At the anisotropic Eliashberg theory in PBEsol level, intermetallic LaIr3Zn2 in #191 shows a superconducting temperature by anisotropic Eliashberg theory of 8.1 K. At the r²SCAN+rVV10 level, Tl3PbCl5 (thallium lead chloride) in #19 shows a volume of 28.6 Å³/atom. Experimentally, Tl3PbCl5 (P41) has a volume of 29.56 Å³/atom (diffraction). At the PBEsol level, PdAu2O4 (palladium gold oxide) in #83 shows a magnetic moment of 0.00 μB/atom. According to r²SCAN, ThYB2N2 in #38 has a magnetic moment of 0.00 μB/atom. At the r²SCAN level, intermetallic CsAu3 in #47 shows a formation energy of -0.15 eV/atom. According to r²SCAN, TiSnO4 in Pc has a theoretical least direct gap of 2.60 eV. At the rev-vdW-DF2 level, IBrCl2 in #2 shows a density of 3.63 g/cm³ and an energy above competing phases of 3 meV/atom. At the r²SCAN+rVV10 level, BaCuH (barium copper hydride) in #129 shows a volume of 21.1 Å³/atom. At the r²SCAN level, intermetallic Li2PdZnGa2 in #164 shows a shear modulus of 37 GPa and a Young's modulus of 96 GPa. At the r²SCAN+rVV10 level, HgNbO3 (mercury niobium oxide) in #147 shows a hole mass in the heaviest direction of 3.77 mₑ, a holes' distance to the next band at their edge of 1.00 eV, an electrons' least distance to the next band, among the states near their edge of 0.88 eV, a holes' least distance to the next band, among the states near their edge of 0.91 eV, a distance from the electrons' edge to the other spin's of 0.00 eV and a distance from the holes' edge to the other spin's of 0.00 eV. According to r²SCAN+rVV10 with independent particles and HSE06's gap, Ca2CuPBr2 in P63/mmc has an electronic permittivity by independent particles of 5.50, a spread of the onset of absorption between polarisations of 0.95 eV, a limiting solar efficiency of a film 500 nm thick of 7.8 % and an absorption coefficient at 589 nm of 0.00 per μm. At the PBEsol level, ScTiGe (scandium titanium germanide) in #129 shows a density of 5.09 g/cm³ and a states at Fermi level of 0.81 per eV per atom. According to r²SCAN+U, CoMnF4 in P4/mmm has a theoretical band gap of 3.72 eV. According to linear response in PBEsol, C14 Laves phase Cd2Ca has an electron-phonon coupling λ of 0.28. At the r²SCAN level, RbKGe2I6 in R3 shows a volume of 44.2 Å³/atom. At the DD-r²SCANH with spin-orbit coupling level, PbLa2S4 in Cc shows a theoretical band gap of 2.43 eV. According to HSE06, UKO3F in #107 has a theoretical band gap of 3.55 eV. According to r²SCAN+rVV10, BaCuGe (barium copper germanide) in #194 has a least plasma energy over polarisations of 2.04 eV, a share of sunlight that a flat surface absorbs of 45 %, a plasmonic quality −ε1/ε2 at 633 nm of 0.50 and a reflectance at 633 nm of 62 %. According to r²SCAN, KB5C in Pm has a static dielectric constant of 6.8. At the r²SCAN+rVV10 level, LaRuCH2 in #123 shows a volume of 11.5 Å³/atom. At the r²SCAN level, Th4Si3Te2 in P-3m1 shows a spin polarisation of the current, negative for the minority spin of 0.0 %, a lowest plasma frequency of any direction of 0.63 eV, a highest plasma frequency of any direction of 4.36 eV, a resistivity times mean free path of 23.3 10⁻¹⁶ Ω m², a resistivity times mean free path, along the best axis of 15.8 10⁻¹⁶ Ω m² and a resistivity times mean free path, along the worst axis of 525.5 10⁻¹⁶ Ω m². According to r²SCAN, LiClF2 in #5 has a magnetic moment of 0.00 μB/atom. At the r²SCAN level, LiZr3N4 (lithium zirconium nitride) in #221 shows a magnetic moment of 0.00 μB/atom. At the PBEsol with the coupling to phonons level, La6YTh in P4/mmm shows a Sommerfeld coefficient γ of 81.35 mJ/(mol K²). According to r²SCAN, Mg3LiS3Cl in #123 has a magnetic moment of 0.00 μB/atom. At the r²SCAN+rVV10 level, Rb2Pt in P63/mmc shows a magnetic moment of 0.00 μB/atom. According to r²SCAN, NiAs-type ZrTe has a magnetic moment of 0.00 μB/atom. At the r²SCAN level, HfH (hafnium hydride) in #129 shows a formation energy of -0.39 eV/atom. At the r²SCAN with spin-orbit coupling level, Sr4SiAs4 in #121 shows a share of the conduction edge's spins on one axis in r2SCAN of 50 %, an overall share of the conduction edge's spins on one axis in r2SCAN of 50 % and a valley splitting of the valence edge in r2SCAN of 0.000 meV. According to r²SCAN, intermetallic ThNiAl in #189 has a formation energy of -0.60 eV/atom. At the r²SCAN level, ZnS2 in Pa-3 (remark: without LO-TO splitting) shows a highest zone-center phonon of 502 cm-1. According to scattering in proportion to the density of states in r²SCAN with spin-orbit coupling, CsPbSb (cesium lead antimonide) in #44 (temperature: 600, doping: 20) has a Seebeck coefficient with 10²⁰ electrons per cm³ at 600 K, with scattering in proportion to the density of states of -223 μV/K and a Seebeck coefficient with 10²⁰ holes per cm³ at 600 K, with scattering in proportion to the density of states of 200 μV/K.